Calculated properties

Within a symmetry test for piezoelectricity, HoCuS2 (space group Pnma) is found to have an abs(d_33) of 0.0 pC/N, a maximum electromechanical coupling coefficient k_t² of 0.0 %, a piezoelectric charge coefficient d_33 along the direction of its maximum of 0.0 pC/N, a piezoelectric coefficient e_33 along the direction of its maximum of 0.00 C/m2, a maximum effective transverse piezoelectric coefficient e31,f of 0.00 C/m2 and a largest g_33 over all crystal orientations of 0 mV m/N.

Ca3SbH(BH4)2 (space group P21) (no spin) was studied in r2SCAN, where its E_form equals -0.55 eV atom⁻¹.

Within r²SCAN+rVV10, Chevrel-phase CuMo3S4 (space group P-1) is found to have a D_calc of 5.91 g/cm^3, a formation energy ΔE_cp relative to the most competing phases of 29 meV atom⁻¹, a cohesive energy per atom of 5.02 eV atom⁻¹ and a density of states at the Fermi level of 0.56 per eV per atom. As measured, CuMo3S4 (rhombohedral Chevrel phase, R-3) has a density of 5.82 g/cm³.

Within r²SCAN+rVV10, TeTi (space group P-6m2) is found to have a calculated band-gap energy of 0.00 eV.

Within PBEsol, monoclinic AlNbO4 (space group C2/m) is found to have a D_calc of 4.33 g/cm^3.

Within a fit to the RPA's screening (on r²SCAN's bands), HInSSi (space group Pmn2_1) is found to have an inverse range of the dielectric screening of 1.17 Å⁻¹.

Li2OsP2 (space group P4/mbm) was studied in PBEsol, where its V/N equals 13.6 A^3/atom.

Within r2SCAN, Yb3AuHg2Cd3 (space group P-62m) is found to have a V/N of 24.1 A^3/atom.

Within r2SCAN, Au2Ra (space group I4_1/amd) is found to have a V/N of 30.6 A^3/atom.

SrCaTl14 (space group P4/mmm) was studied in PBEsol, quasi-harmonic to first order, where its average linear thermal expansion coefficient at 300 K (PBEsol) equals 33.4 10⁻⁶/K, its mode-averaged Grüneisen parameter at 300 K calculated with the PBEsol functional equals 2.43 and its PBEsol thermal pressure coefficient at 300 K equals 3.56 MPa/K.

Within r2SCAN, Ca4HIP2 (space group R-3m) is found to have an E_form of -1.30 eV atom⁻¹.

Within PBEsol, Rh2HgSn (space group Fm-3m) is found to have a D_calc of 13.30 g/cm^3 and a density of states at the Fermi level of 0.85 per eV per atom.

Cd5Zr2S4Cl10 (space group P-3m1) was studied in a calculation of effective masses (r²SCAN on HSE06+D3's structure, without spin-orbit coupling), where its VB1–VB2 splitting at the VBM equals 0.00 eV, its minimum energy separation to the next conduction band for states near the CBM equals 0.00 eV, its minimum splitting between the top two valence bands near the VBM equals 0.00 eV, its splitting between the spin-up and spin-down conduction band minima equals 0.00 eV and its magnitude of the exchange splitting of the valence band edge equals 0.00 eV.

chalcopyrite MgP2Si was studied in GW (G₀W₀@r²SCAN), where its calculated band-gap energy equals 2.32 eV. In the lab, it shows a band gap of 2.34 eV (chalcopyrite, UV-vis-NIR transmittance).

Within r²SCAN+rVV10, BeICl (space group C2/c) is found to have a shear elastic modulus of 8.4 GPa and a Young's modulus of 20.5 GPa.

Y2GeI2 (space group R-3m) was studied in vdW-DF3-opt2, where its calculated band-gap energy equals 0.12 eV.

Ga2ISr2 (space group P6_3/mmc) was studied in phonons alone in PBEsol, at 300 K, where its electron mean free path at 300 K equals 4.8 nm.

Within r2SCAN, AlNaSe2 (space group I-42d) is found to have a calculated band-gap energy of 3.36 eV.

Cs2F6InLi (space group Fm-3m) was studied in r2SCAN, where its magnetization M equals 0.00 Bohr magnetons per atom.

ZnRh2O4 (space group Fd-3m) was studied in r2SCAN, where its D_calc equals 7.20 g/cm^3, its formation energy ΔE_cp relative to the most competing phases equals -37 meV atom⁻¹ and its cohesive energy per atom equals 4.53 eV atom⁻¹.

Ca2Zn2Br (space group P63/mmc) was studied in r²SCAN+rVV10, from the Fermi surface, where its average plasma frequency equals 3.75 eV.

Within r²SCAN+rVV10, GeHg2Se4 (space group Pc) is found to have a magnetization M of 0.00 Bohr magnetons per atom.

Cu2Te4TiTl2 (space group C222) was studied in HSE06, where its calculated band-gap energy equals 1.16 eV.

In7Pt2Y (space group I4/mmm) was studied in r2SCAN, where its solar absorptance α_s (flat surface) equals 36 %, its localized surface plasmon resonance quality factor −ε_1/ε_2 at 633 nm equals 0.17, its optical reflectivity at a wavelength of 633 nm equals 61 % and its visible light transmission (VLT) at 10 nm film thickness equals 20 %.

Cl2NbS2 (space group C2/c) was studied in r²SCAN+rVV10, where its magnetization M equals 0.00 Bohr magnetons per atom.

Within PBEsol, Cs2YAcO4 (space group P3m1) is found to have a V/N of 20.1 A^3/atom.

CaMn2As2 (space group P-3m1) was studied in r2SCAN, where its V/N equals 21.6 A^3/atom.

Ca2MgN2 (space group Cmc2_1) was studied in r²SCAN+rVV10, where its hydrostatic charge constant (d_h) equals 1.7 pC/N, its minimum principal piezoelectric strain coefficient for a field along the polar axis equals -2.7 pC/N, its largest shear component of the piezoelectric tensor d_ij equals 6.6 pC/N and its maximum thickness-shear electromechanical coupling coefficient k² equals 1.5 %.

Within vdW-DF3-opt2, Cd2P2Se6 (space group R-3) is found to have a D_calc of 5.16 g/cm^3 and a formation energy ΔE_cp relative to the most competing phases of -46 meV atom⁻¹. As measured, Cd2P2Se6 (R-3) has a density of 5.12 g/cm³ (rhombohedral, experimental density).

ArZrCl3 (space group P63/mmc) was studied in r²SCAN+rVV10, where its magnetization M equals 0.02 Bohr magnetons per atom.

Within r2SCAN, CuZn3 (space group P6_3/mmc) is found to have an unscreened plasma frequency ω_p from the r²SCAN functional of 9.28 eV, a r2SCAN resistivity of a square wire of width 8 nm at 300 K of 11.5 micro-ohm cm, an electrical resistivity due to phonon scattering at 77 K, calculated with Ziman's formula and the r2SCAN functional of 0.62 micro-ohm cm, a r2SCAN relative temperature coefficient of the electron-phonon resistivity, d(ln ρ)/dT, at 300 K of 0.36 % per K, a Drude relaxation time at 300 K (r2SCAN) of 15.3 fs and an electrical resistivity anisotropy ratio (max/min) of 1.06.

Within r2SCAN, GeS4Zn2 (space group I-4) (temperature: 300, carriers: holes, doping: 19) is found to have a hole deformation potential of 1.4 eV, an electronic contribution to the dielectric constant as entered in AMSET of 5.7, an ε_s (AMSET input) of 8.8, an effective POP energy of 36 meV and a longitudinal (P-wave) modulus fed into AMSET of 92 GPa.